Simulation summary

Compound, Space group, Case, measured, Theory, Remark, Calculated E_gap [eV]
Rb4PdBr2, I-42d, -, -, HSE06, -, 1.64
Cs4MgBr6, R-3c, -, -, DD-r2SCANH with spin-orbit coupling, -, 6.76
K2Te2, P-62m, -, -, HSE06, -, 0.96
LuZrTc4, P63mc, -, -, r2SCAN, -, 0.00
Cs4Te, Pm-3m, -, -, HSE06, -, 0.00
Te3O5F2, P21, -, -, HSE06, -, 4.26
K3NaBaSb2, R3m, -, -, HSE06, -, 1.37
ReCuAl, P4/nmm, -, -, r2SCAN+rVV10, -, 0.00
α-GeSe, -, -, band gap = 1.2 eV (optical), HSE06, -, 1.38
BiWO3, Pm-3m, -, -, PBEsol, -, 0.00
LiHgB3O6, P21/c, -, -, r2SCAN, -, 4.02
Ge3Te2Br2, R-3m, -, -, HSE06, -, 1.25
CaMgTe2, Pmc21, -, -, HSE06, -, 2.16
IrBr3, C2/m, -, -, r2SCAN+rVV10, -, 1.74
Rb2W4O13, Cmm2, -, -, HSE06, -, 3.58
Sr2LaNbO6, P21, -, -, HSE06, -, 5.15
Te2IBr, C2/m, -, -, HSE06+D3, -, 1.47
K2NaBP2, Immm, start: r²SCAN, -, GW (G0W0@r2SCAN), -, 2.51
Ta2Ni3Ge, P63/mmc, -, -, r2SCAN, -, 0.00
CsVF6, R-3m, -, -, HSE06, -, 5.03
Na2GeO3, Cmc21, -, -, GW (G0W0@r2SCAN), -, 6.26
Ba4BN3H2, R-3m, -, -, DD-r2SCANH with spin-orbit coupling, -, 2.88
NH4OF5, C2, -, -, r2SCAN, -, 3.92
DyIr3Be2, P6/mmm, -, -, r2SCAN, 4f levels left out, 0.00